DFT results

| formula | space group | system | method | remark | result | experiment |
|---|---|---|---|---|---|---|
| W4Mo2C3 | Cm | (010) surface, 9.0 Å film | r²SCAN | - | γ_surf 3.24 J/m^2 | - |
| Co₅Pd₄Ni₃ | Cm, monoclinic | neutral antisite Co on the Pd sublattice (next to 4 Co, 2 Ni and 6 Pd), 36-atom cell, from the pure elements | MACE-MPA-0 (machine-learned potential) | - | E_form -0.06 eV | - |
| Sc6Al2N | Fm-3m | - | r2SCAN+SOC | - | electronic DOS in a window of about ±0.4 eV centered on the Fermi energy 0.856 states/eV per atom | - |
| Mg₃Zr₂Ga₃ | Pmmm, orthorhombic | Ag on the Mg site (site 1 of 3), 1 in 12 | GGA-PBEsol | - | ΔE_sub -0.25 eV | - |
| L12 TiPd3 | Pm-3m | - | EAM (force field) | - | cell volume per atom 15.7 Å^3/atom | volume = 13.94 Å³/atom (diffraction) |
| MoAl₂(001) | Cmcm, orthorhombic | 9.2 Å film | HISS | - | calculated VBM–CBM gap 0.00 eV | bulk MoAl2 (phase not stated): band gap = 0 eV (metallic, no gap) |
| MnFe14Ge | Cmmm | - | r²SCAN | - | electronic DOS in a window of about ±0.4 eV centered on the Fermi energy 0.696 states/eV per atom; spin polarization near E_F -45.36 %; maximum local spin moment 3.118 Bohr magnetons | - |
| In₄AlN₂As₃ | P1, triclinic | neutral O interstitial, 30-atom cell | r²SCAN | - | electronic DOS in a window of about ±0.4 eV centered on the Fermi energy 0.091 states/eV per atom | - |
| Fr₂Ag₄Cu₂Te₃S | Cm, monoclinic | - | LAK | doubtful: it includes the strain energy of another functional's geometry | E_form -0.49 eV/atom | - |
| Ga₂PSb(110) | I4̄2d, tetragonal | 4.1 Å film | PBEsol+D3(BJ) | doubtful: it includes the strain energy of another functional's geometry | γ_surf 0.82 J/m^2 | - |
| Ta₅Cu | P1̄, triclinic | - | HSE12s | - | electronic DOS in a window of about ±0.4 eV centered on the Fermi energy 0.718 states/eV per atom | - |
| VNICl₃ | P1̄, triclinic | atomically thin sheet, 1 layer | rev-vdW-DF2 | - | ionization potential 6.60 eV | - |
| bismuth oxyselenide | I4/mmm, tetragonal | In on the Bi site, 10% In | CAM-B3LYP | - | calculated width of the largest electronic gap close to E_F 3.879 eV; calculated energy gap between occupied and unoccupied states 3.879 eV | - |
| Pb₄SnTe₅(100) | Immm, orthorhombic | 6.8 Å film | HSE03 | - | electron affinity (EA) 4.34 eV | - |
| Zr₃PdCu₂Al₃ | P31m, trigonal | neutral antisite Zr on the Cu sublattice, 27-atom cell | rVV10 | - | electronic DOS in a window of about ±0.4 eV centered on the Fermi energy 0.637 states/eV per atom | - |
| MgCd₂STe₂(112̄0) | P3m1, trigonal | 4.4 Å film | r2SCAN+D4 | - | ionization potential 6.04 eV | - |
| Ca₅Ag(010) | C2/m, monoclinic | 7.7 Å film | GGA-PBEsol | - | electronic DOS in a window of about ±0.2 eV centered on the Fermi energy 1.150 states/eV per atom | - |
| Ti4SiN3 | P63/mmc | - | GFN1-xTB (tight binding) | - | C44 72.01 GPa; Poisson's ratio ν_H in the Hill approximation 0.320 | - |
| D019 WIr₃ | - | - | rev-vdW-DF2 | - | electronic DOS in a window of about ±0.4 eV centered on the Fermi energy 0.572 states/eV per atom | - |
| BaZn₂InSn(100) | P4/nmm, tetragonal | 4.6 Å film | GGA-PBEsol | - | work function Φ 3.34 eV | - |
| Zr₂TiMoZn₂ | Cmmm, orthorhombic | - | r²SCAN | - | electronic DOS in a window of about ±0.4 eV centered on the Fermi energy 0.804 states/eV per atom; G_H 49.36 GPa; isotropic Young's modulus in the Voigt–Reuss–Hill (VRH) scheme 130.9 GPa; mixing enthalpy with respect to Cmmm Ti₃MoZn₂ and Cmmm Zr₃MoZn₂ -1.961 meV per atom; Poisson's ratio ν_H in the Hill approximation 0.326; longitudinal sound velocity v_l (polycrystalline) 5.137 km s⁻¹ | - |
| Ga₂Al₂BAs₅ | R3m, rhombohedral | - | r²SCAN | - | lattice parameter along the a axis 3.901 Å; unit-cell edge length c 47.93 Å | - |
| Bi₂In₂Sb₂Te₉ | - | Mg on the Bi site in a sheet, 1 in 4 | HSE | doubtful: it includes the strain energy of another functional's geometry | ΔE_sub -0.78 eV | - |
| MgMn₂F₆(0001) | R3̄, rhombohedral | 10.1 Å film | PBEsol+DMFT | - | max. long-lived d moment (PM state) 4.920 Bohr magnetons; instantaneous d-shell moment (maximum over sites) 4.928 Bohr magnetons | - |
| TaMoSe₄ | Pmma, orthorhombic | atomically thin sheet, 1 layer | rVV10 | - | work function Φ 5.53 eV | - |
| WSiGe | Amm2, orthorhombic | - | WC | doubtful: it includes the strain energy of another functional's geometry | mixing enthalpy with respect to Cmcm WSi₂ and Cmcm WGe₂ 40.10 meV per atom | - |
| Ag3Cu2Al3 | P3m1 | - | r²SCAN | - | cell volume per atom 15.3 Å^3/atom | - |
| Mg5Bi | - | (10-10) film, about 8 Å thick ({11-20} on the underlying hexagonal axes) | GGA-PBEsol | - | lattice parameter along the a axis 5.552 Å; length of lattice vector b 15.99 Å; average nearest-neighbor distance 3.049 Å; thickness d from the bottommost to the topmost atom 6.615 Å | - |
| Mg₂Pt₉Ag | P4/mmm, tetragonal | Au on the Mg site, 1 in 8 | MS-PBEl | doubtful: it includes the strain energy of another functional's geometry | ΔE_sub 2.77 eV | - |
| Mn5Al8 | R3m | As substituting for Al (next to 9 Al and 3 Mn), 1 in 16 | LDA | - | electronic DOS in a window of about ±0.4 eV centered on the Fermi energy 0.726 states/eV per atom | - |
| PdTeI | P4₂/mmc, tetragonal | Se on the Te site, 1 in 8 | r²SCAN | - | lattice parameter along the a axis 7.959 Å; unit-cell edge length c 5.669 Å; ⟨d_NN⟩ (dopant site, 4-fold coordination) 2.666 Å; relative change in mean atomic volume -1.028 % | - |
| Ca₂Pd₄Ga₃Si | P4̄m2, tetragonal | Pt on the Pd site (site 1 of 3), 12.5% Pt | optB88-vdW | - | electronic DOS in a window of about ±0.4 eV centered on the Fermi energy 0.504 states/eV per atom | - |